Simulation summary

1. monoclinic C₇H₈S (P2₁), at 6 gigapascals: DD-r2SCANH calculated lowest direct band-gap energy E_dir 5.587 eV
2. n-decane (C₁₀H₂₂): non-SCC DFTB+LJ (tight binding) calculated lowest direct band-gap energy E_dir 14.96 eV
3. orthorhombic BaAg₂SnSe₂Te₂ (Fmm2): r2SCAN+D3(BJ) calculated lowest direct band-gap energy E_dir 0.617 eV
4. orthorhombic Fe₂BiSbO₈ (Immm): HSE12s (remark: doubtful: the gap is so narrow that the bands may be crossed or inverted) calculated lowest direct band-gap energy E_dir 0.355 eV
5. monoclinic Ca₂GeS₄ (P2₁/m), using the Sr₂GeS₄ cell parameters: B3LYP calculated lowest direct band-gap energy E_dir 3.627 eV
6. orthorhombic C₃H₂₀N₄Te₁₀ (Fmm2): HSE06+D3 calculated lowest direct band-gap energy E_dir 1.144 eV
7. monoclinic InAl₄BN₆ (Cm): r²SCAN calculated lowest direct band-gap energy E_dir 2.965 eV
8. tetragonal BaBiSe₂F (P4/nmm), +0.5% uniaxial deformation along [110]: GW (G₀W₀@r2SCAN) calculated lowest direct band-gap energy E_dir 1.132 eV
9. Li4ZrS4 (I-42m): DD-RSH-CAM calculated lowest direct band-gap energy E_dir 5.220 eV
10. trigonal Hg₂Be₄Se₃Te₃ (P3m1): HSE calculated lowest direct band-gap energy E_dir 0.603 eV, directional harmonic mean hole mass ⟨1/mh*⟩⁻¹ 0.335 m₀
11. HgTl4P4Te (R3m): r2SCANh+SOC calculated lowest direct band-gap energy E_dir 0.147 eV
12. monoclinic HfZrSeO₅ (Pm), uniaxial strain ∥ [010]: -1.5%, transverse dimensions constant: r2SCAN50 calculated lowest direct band-gap energy E_dir 4.326 eV
13. orthorhombic BaNb₆O₁₆ (Amm2): r²SCAN calculated lowest direct band-gap energy E_dir 2.875 eV
14. monoclinic GeTeS₄ (P2/m), using the SnTeS₄ cell parameters: HSE06+D3(BJ) calculated lowest direct band-gap energy E_dir 0.940 eV
15. Cs2PdS2 (Cmc21), -1.2% biaxial strain in the (100) plane: HSE calculated lowest direct band-gap energy E_dir 2.527 eV, ΔE vs. the undeformed cell 1.992 meV per atom, half-trace of the in-plane stress tensor (compression negative) -0.830 GPa
16. C4H8I4Sn (P-421c): r2SCAN+D3(BJ) calculated lowest direct band-gap energy E_dir 3.357 eV
17. InGaSSe, two-dimensional crystal: HSE06@PBE calculated lowest direct band-gap energy E_dir 3.029 eV
18. C2H6Zn (P21/c), at 3 GPa: DD-r2SCANH calculated lowest direct band-gap energy E_dir 7.051 eV
19. monoclinic ordered GaP₀.₅As₀.₅ (Cm), +3% (010) biaxial strain, out-of-plane dimension fixed: GW (G₀W₀@r2SCAN) calculated lowest direct band-gap energy E_dir 1.532 eV [experiment: GaP0.5As0.5 (alloy, F-43m): smallest direct gap 2.04 eV (polycrystal, 1e+17 carriers per cm³, 300 K, electroreflectance)]
20. Bi2InO4F (C2/m), +1.6% biaxial strain in the (001) plane, other dimensions held: HSE calculated lowest direct band-gap energy E_dir 3.382 eV, median of the optical transition energies 7.451 eV
21. monoclinic Hf₂N₂O (C2/m), biaxial ε∥ = -2%, (001) plane: GGA-PBEsol calculated lowest direct band-gap energy E_dir 2.039 eV
22. Cs2InBiI6 (R3), +1.5% shear strain between [1-100] and [0001]: DFT-LDA (remark: doubtful: the cells may differ in a second way, such as a distortion that only some of them made, so their differences needn't come from the stated change) calculated lowest direct band-gap energy E_dir 0.416 eV
23. orthorhombic Y₃TaSe₇ (Cmcm): r2SCANh calculated lowest direct band-gap energy E_dir 1.170 eV
24. trigonal Pb₄ZnSe₄Te (P3m1): HSE calculated lowest direct band-gap energy E_dir 1.459 eV
25. orthorhombic Cs₂Na₂HfSe₄ (C222), using the Cs₂Ag₂HfSe₄ cell parameters: r²SCAN calculated lowest direct band-gap energy E_dir 3.111 eV
26. trigonal Ga₆Al₂Se₅S₃ (P3m1), biaxial ε∥ = -1.5%, (0001) plane: r2SCAN+D3(BJ) calculated lowest direct band-gap energy E_dir 2.268 eV
27. monoclinic Ba₂BiNbO₆ (C2/m): OFR2 calculated lowest direct band-gap energy E_dir 2.094 eV [experiment: Ba2BiNbO6 (double perovskite, R-3): smallest direct gap 3.24 eV (film, UV-vis transmission and reflection)]
28. trigonal AgAlS₂ (P3m1), uniaxial strain ∥ [11-20]: +1%, transverse dimensions constant: HSE calculated lowest direct band-gap energy E_dir 2.939 eV, ΔE vs. the undeformed cell 0.713 meV per atom, uniaxial stress σ (positive in tension) 1.265 GPa [experiment: unstrained AgAlS2 (I-42d): band gap 3.13 eV (single crystal, room-temperature gap)]
29. C7H4NiO2S7 (C2/c), at 1 GPa: DSH calculated lowest direct band-gap energy E_dir 1.071 eV
30. Ba2Sc2O5 (P21/c): optB88-vdW calculated lowest direct band-gap energy E_dir 3.420 eV
31. orthorhombic Cu₂SnTe₃ (Imm2), at 3 gigapascals: HSE12s (remark: doubtful) calculated lowest direct band-gap energy E_dir 0.511 eV
32. beta-As₂Te₃ (R-3m), uniaxial strain ∥ [0001]: +2.4%, transverse dimensions constant: r²SCAN calculated lowest direct band-gap energy E_dir 0.359 eV [experiment: unstrained As2Te3 (monoclinic, C2/m): band gap 1.0 eV (0 K)]